Calculated properties

- MoCr3O8 (space group Cmmm): r²SCAN (remark: doubtful: it includes the strain energy of another functional's geometry) E_f -2.2 eV/atom
- GeZnO2 (space group Pmc2_1): SevenNet-l3i5 (machine-learned potential) (remark: doubtful: it relaxed to a cell whose proportions differ from the given one's by over 8%) lowest zone-center optical phonon frequency (negative if imaginary) 56.70 cm-1
- LaV2F11 (space group I4/mcm): r²SCAN net spin moment 0.1 μ_B/atom
- Ge3Si3C2 (space group Pmm2): PBEsol a 3.418 Å, cell length b 3.578 Å, unit-cell parameter c 20.44 Å, D_calc 4.334 g/cm3, average nearest-neighbour interatomic distance 2.098 Å, shortest bond length from Ge to its first coordination sphere 2.084 Å
- Y3AlN4 (space group Pm): PBEsol polycrystalline transverse sound velocity 2.942 km/s, θD^el 396.7 K
- InGaP2 (space group P3m1): PBE+D3(BJ) atomic volume 23 A^3/atom
- Hf3Zr3Al6C10 (space group P3m1), +3% biaxial strain in the (11-20) plane: r²SCAN D(E) averaged from about 0.4 eV below to about 0.4 eV above EF 0.086 states/eV per atom, avg. in-plane stress (+ = tension) 12.52 GPa
- TaRu (space group P4/mmm), biaxial ε∥ = +1%, (001) plane: LDA D(E) averaged from about 0.2 eV below to about 0.2 eV above EF 0.993 states/eV per atom, average vF 4.912 10⁵ m/s, elastic strain energy 3.574 meV/atom, avg. in-plane stress (+ = tension) 3.694 GPa
- TaNbO5 (space group P2_1/m), biaxial ε∥ = -1.5%, (001) plane: PBE elastic strain energy 7.723 meV/atom, avg. in-plane stress (+ = tension) -5.238 GPa
- In2GaAlN4 (space group Cm): GFN1-xTB (tight binding) atomic volume 15 A^3/atom
- GeO2 (space group Pa-3): PET-OMAD-S (machine-learned potential) atomic volume 9 A^3/atom; vs experiment: GeO2 (P42/mnm): volume = 9.20 Å³/atom (diffraction)
- YLiOTe (space group P3m1): LDA (VWN) computed Eg 0.2 eV